DFT results

We ran PET-OMat-S (machine-learned potential) on orthorhombic HFeSe₂ (Pnnm) and found that its lowest optical phonon at the zone centre (negative if imaginary) is 134.4 cm⁻¹.

We ran DFT (LDA) on monoclinic ordered Mg₀.₁Cd₀.₁Zn₀.₈Se (Pm) and found that its hole mass (harmonic mean over directions) is 0.265 m_e.

When Bi substituting for Mo in WMoS2Se2 (P-6m2) (1 in 4) is calculated with r2SCAN+rVV10, the calculated widest gap near the Fermi level is 0.432 eV and the calculated gap between filled and empty levels is 0.000 eV. Experiment gives WMoS2Se2 (alloy, P63/mmc) an optical gap of 1.74 eV (nanostructure, UV-Vis absorbance).

We ran TPSS on a titanium-for-zirconium substitution in tetragonal Zr₂TaC₂N (I4/mmm) (on 1 of 10 sublattice sites) and found that its density of states within about 0.4 eV of the Fermi level is 0.292 states/eV per atom.

When a neutral vacancy on the germanium sublattice (site 5 of 5) in monoclinic ordered Sn₀.₂Si₀.₃Ge₀.₅ (Cm) (30 atoms/cell) is calculated with DFT-PBEsol, the mean outward shift of the defect site's first shell of neighbours is -0.520 Å and the largest shift of a host atom is 2.168 Å.

When a thin film exposing the (111) face of elemental iron (Fe) (thickness t ≈ 8 Å) is calculated with DFT (LDA), the work function is 3.49 eV.

When orthorhombic ordered Al₀.₅In₀.₅P₀.₅As₀.₂₅Sb₀.₂₅ (Pmm2) is calculated with PW91, the hole mass (harmonic mean over directions) is 0.125 m_e.

We ran rev-vdW-DF2 on WTeS (C2/m) (remark: doubtful) and found that its electron effective mass is 0.48 m_e.

We ran HSE06@PBE on a nanosheet of hexagonal ordered In₀.₅Ga₀.₅Se (P6₃mc) (2 ML) and found that its calculated smallest direct gap is 1.757 eV.

We ran DFT-PBEsol on the neutral lithium interstitial in rhombohedral ordered CuIn₀.₅Al₀.₅O₂ (R3̄m) (vs. pure elements, 32 atoms/cell) (remark: doubtful: it includes the strain energy of another functional's geometry) and found that its formation energy is -0.27 eV.

We ran DFT-r2SCAN on a tantalum-for-molybdenum substitution in tetragonal Sr₂ZnMoO₆ (I4/m) (on 1 of 4 sublattice sites) and found that its calculated widest gap near the Fermi level is 2.378 eV and its calculated gap between filled and empty levels is 0.000 eV. Measurements on undoped Sr2ZnMoO6 (I4/m) find a band gap of 2.7 eV (powder, diffuse reflectance).

We ran DFT-r2SCAN on monoclinic In₃Ga₃Sb₂As₄ (Cm) and found that its volume is 27.7 Å³/atom.

When a neutral vacancy on the platinum sublattice in orthorhombic RuPt₂ (Immm) (27 atoms/cell) is calculated with WC, the density of states within about 0.4 eV of the Fermi level is 1.412 states/eV per atom.

When rhombohedral ordered Mg₀.₂Cd₀.₆Zn₀.₂Te (R3m) is calculated with PBEsol+D3(BJ), the hole mass (harmonic mean over directions) is 0.207 m_e.

When Ag3TeS3Cl (R3m) is calculated with PET-OMat-S+D3(BJ) (machine-learned potential), the bulk modulus is 41 GPa.

We ran DFT-PBEsol on the (010) surface of IrGe (Pnma) (5.3 Å film) and found that its surface energy is 1.85 J/m2.

We ran r2SCAN+D3(BJ) on neutral sulfur on the selenium site (site 2 of 3) in trigonal PtSeS (P3m1) (36 atoms/cell) and found that its density of states within about 0.4 eV of the Fermi level is 0.080 states/eV per atom.

When the (101) facet of tetragonal copper(II) oxide (CuO) (P4₂/mmc) (thickness t = 12.8 Å) is calculated with DFT-r2SCAN, the surface energy is 0.81 J/m2.

When rhombohedral SrZrBi₂(112̄0) (R3̄m) (thickness t = 4.3 Å) is calculated with optB88-vdW (remark: doubtful: it includes the strain energy of another functional's geometry), the surface energy is 0.66 J/m2.

When orthorhombic ordered Sn₀.₅Si₀.₅O₂ (Cmmm) is calculated with DFT-r2SCAN, the lattice constant a is 6.255 Å, the lattice constant b is 6.427 Å, the lattice constant c is 2.950 Å, the density is 5.903 g/cm³, the mean distance to the nearest neighbour is 1.834 Å and the mean distance from Si to its 6 nearest neighbours is 1.827 Å.

We ran DFT (LDA) on tetragonal WTiO₄ (I4̄m2) and found that its bulk modulus is 209 GPa.

When diamond cubic elemental silicon(110) (Fd3̄m) (d_slab = 9.7 Å, hydrogen termination) is calculated with DFT-PBEsol (remark: doubtful: it includes the strain energy of another functional's geometry), the surface energy relative to the bulk and H2 molecules is 0.185 J/m².

When orthorhombic IrCuAl₂(110) (Cmme) (thickness t = 8.7 Å) is calculated with DFT-r2SCAN, the work function is 4.79 eV.

We ran DFT-PBEsol on a nitrogen-for-oxygen substitution (site 2 of 3) in tetragonal LSAO (SrLaAlO₄) (I4mm) (on 1 of 20 sublattice sites) and found that its substitution energy is 5.60 eV.

When a nanosheet of ordered GaTe₀.₁₂₅Se₀.₃₇₅S₀.₅ is calculated with MS2 (remark: doubtful), the electron affinity is 3.80 eV.

We ran DFT-PBEsol on an arsenic-for-silicon substitution in hexagonal Ti₃C₂Si (P6₃/mmc) (on 1 of 8 sublattice sites) and found that its lattice constant a is 3.046 Å, its lattice constant c is 17.56 Å, its mean distance from the doped site to its 6 nearest neighbours is 2.681 Å and its change in volume per atom is 0.136 %.

We ran DFT-r2SCAN on a nanosheet of rhombohedral bismuth(III) telluride (R3̄m) (2 ML) and found that its ionization potential is 5.25 eV. As measured, Bi2Te3 (R-3m) has an ionisation energy of 5.3 eV (photoemission threshold).

When an indium-for-zinc substitution (site 7 of 7) in trigonal ordered Mg₀.₁₂₅Zn₀.₈₇₅O (P3m1) (on 1 of 21 sublattice sites) is calculated with DFT-PBEsol, the lattice constant a is 3.257 Å, the lattice constant c is 20.89 Å, the mean distance from the doped site to its 4 nearest neighbours is 2.092 Å and the change in volume per atom is 1.713 %.

When the (10-10) surface of HfN (P63/mmc) (8.1 Å film) is calculated with DFT-PBE, the work function is 3.69 eV. In experiments on HfN (Fm-3m), the work function is 3.7 eV.

When monoclinic lead oxymolybdate (Pb₂MoO₅) (C2/m) is calculated with DFT-PBEsol (remark: doubtful), the electron effective mass is 1.06 m_e.

When the (110) surface of cubic K2SiF6 (Fm-3m) (11.4 Å film) is calculated with DFT (LDA), the calculated smallest direct gap is 6.640 eV. In experiments on bulk K2SiF6 (Fm-3m), the optical gap is 9.6 eV (powder, 7.3 K, exciton peak in synchrotron VUV luminescence excitation spectrum).

When a sheet of BiSb3Se2Te4 is calculated with HSE06@PBE, the electron affinity is 4.13 eV.